Computed values

YScB4C4 (space group P4/m) by r2SCAN meta-GGA => r2SCAN logarithmically averaged phonon energy ħω_log 35.0 meV, r2SCAN London penetration depth λ_L in the clean limit 52 nm, clean-limit coherence length (r2SCAN) 238 nm, superconducting gap variation over the Fermi surface (r2SCAN) 58 %, λ⟨ω²⟩ (r2SCAN) 1248 meV²
HfCuSiAs (space group P4/nmm, no. 129) by DFT (PBEsol) => resistivity of a square wire of width 8 nm at 300 K 44.9 μΩ·cm
LiTlO2 (space group R-3m) by HSE06 hybrid DFT => theoretical minimum direct band gap 2.16 eV
hafnium molybdate (space group P2_13, no. 198) by r2SCAN meta-GGA => ε_s 12.0
CaGaSi (space group P-6m2), wavelength: 480, thickness: 10 by r2SCAN, for the best-conducting or the mean polarisation (remark: above a zero of ε1 at 0.94 eV that is too damped to count) => lowest plasmon energy (best-conducting or mean polarization) 13.70 eV
Hg4SiS6 (space group Cc, no. 9) by r2SCAN+rVV10 with independent particles and HSE06's gap => IPA optical dielectric constant 7.41, spread in the absorption edge across light polarizations 0.20 eV, theoretical maximum solar cell efficiency for a film 30 nm thick 9.2 %, α at λ = 589 nm 6.96 per μm
LiLaMg2 (space group Fm-3m, no. 225) by r2SCAN meta-GGA => net spin moment 0.00 Bohr magnetons per atom
LaY2B6C3 (space group R-3m) by r2SCAN meta-GGA => V/N 11.8 Å3/atom
Rb2GeF6 (space group P-3m1) by r2SCAN meta-GGA => ε_s 5.8
CsNbWO6 (space group Imma, no. 74) by HSE06 hybrid DFT => theoretical E_g 4.15 eV [experimental value: CsNbWO6 (alloy, Fd-3m): band gap 3.5 eV (diffuse reflectance)]
NaAgS (space group Cmcm, no. 63) by a learned potential, quasi-harmonic to first order, on a structure that the potential relaxed and DFT didn't => orientationally averaged coefficient of linear thermal expansion α at 300 K from a machine-learned interatomic potential 31.2 ppm/°C, mean Grüneisen constant at 300 K using a machine-learned force field 1.35, thermal pressure coefficient at 300 K from a machine-learning potential 2.55 MPa/K, a-axis CTE at 300 K (MLIP) 32.6 ppm/°C, b-axis CTE at 300 K (ML potential) -1.7 ppm/°C, coefficient of linear thermal expansion parallel to c at 300 K (machine learning force field) 62.8 ppm/°C
Sr2BiSbO6 (space group R-3) by HSE06 hybrid DFT => theoretical minimum direct band gap 4.14 eV, D_calc 6.79 g cm⁻³, decomposition energy (negative if stable) 33 meV per atom
AgCuHgI2Br2 (space group C2) by HSE06 hybrid DFT => theoretical minimum direct band gap 1.74 eV
Mo6RuAs (space group Pm-3, no. 200) by r2SCAN meta-GGA => D_calc 10.31 g cm⁻³, decomposition energy (negative if stable) 85 meV per atom, E_coh 5.38 eV atom⁻¹, DOS at E_F 0.58 per eV per atom
PbPtF4 (space group I4/mcm, no. 140) by r2SCAN+rVV10 => D_calc 8.45 g cm⁻³, E_coh 4.01 eV atom⁻¹
ordered AgTe1.5Se0.5 (space group P-3m1, no. 164) by DFT (PBEsol) => E_f -0.01 eV atom⁻¹